Simulation summary

SrPbZr2O6 [I-42m], -3% biaxial strain in the (001) plane; DFT-PBEsol; volume: 13.3 Å³/atom
Hf3Zr3Al6C10 [P3m1], at 10 GPa; PET-OMat-S (machine-learned potential); volume: 11.6 Å³/atom
In2Ag2Si [Cm]; DFT-PBEsol; volume: 19.5 Å³/atom
CuSr2O2I2 [I4/mmm], -0.8% strain applied along the [110] axis; DFT (LDA); volume: 21.5 Å³/atom
HfZrO4 [P-4m2]; DFT-r2SCAN; volume: 11.2 Å³/atom
ordered MgS0.25Se0.25Te0.5 [Pm], under an applied pressure of 1.5 GPa; DFT (LDA); volume: 27.3 Å³/atom
Zn2SnO4 [Pbam], -0.5% biaxial strain in the (001) plane; rigid-ion Morse (force field); volume: 11.3 Å³/atom
ordered Cd0.5Zn0.5O [P-4m2], -1.5% strain applied along the [100] axis; PET-MAD-S 1.6 (machine-learned potential); volume: 13.8 Å³/atom
TiSi3Ge4 [P-43m]; GFN1-xTB (tight binding); volume: 23.9 Å³/atom
AlB3As4 [Pmm2], at 1 GPa; GFN1-xTB (tight binding); volume: 17.1 Å³/atom
Ni2CoRuSi8 [Cmmm]; SCAN; volume: 13.2 Å³/atom
Sn2Pd3Ni3 [Pmm2]; DFT-PBE; volume: 14.9 Å³/atom
Si2As3PO14 [P1], -2% biaxial strain parallel to (001); DFT-PBEsol; volume: 10.1 Å³/atom
GaBPAs [R3m]; r²SCAN+rVV10; volume: 16.8 Å³/atom
TiNbCo2Si2 [P21/m]; DFT-PBE; volume: 13.2 Å³/atom
Mn2Sr2O5 [P4/mmm], ↑↓↑↓ spin stacking of (100) planes; DFT-PBEsol; volume: 12.0 Å³/atom; vs observed: Mn2Sr2O5 (Pbam): volume 12.58 Å³/atom (diffraction)
TiMo7 [P2/m]; DFT-r2SCAN; volume: 15.7 Å³/atom
CaCdCoAs2 [I-4m2]; MACE-MPA-0 (machine-learned potential); volume: 20.5 Å³/atom
PtTiSi2 [Pmma]; DFT (LDA); volume: 13.8 Å³/atom
Ga3PAs2 [Cc]; MACE-MPA-0 (machine-learned potential); volume: 22.6 Å³/atom
Zn3S2Te [I-4m2]; PET-OMAD-S (machine-learned potential); volume: 21.9 Å³/atom
In2GaAlN4 [P3m1], P3m1 order with 40% unlike pairs; DFT-PBE; volume: 13.6 Å³/atom
Al4Se3S [P3m1]; PBE+D3(BJ); volume: 23.7 Å³/atom
ordered Hg0.5Zn0.5S0.875Se0.125 [P3m1], -3% strain applied along the [0001] axis; DFT-PBE; volume: 23.6 Å³/atom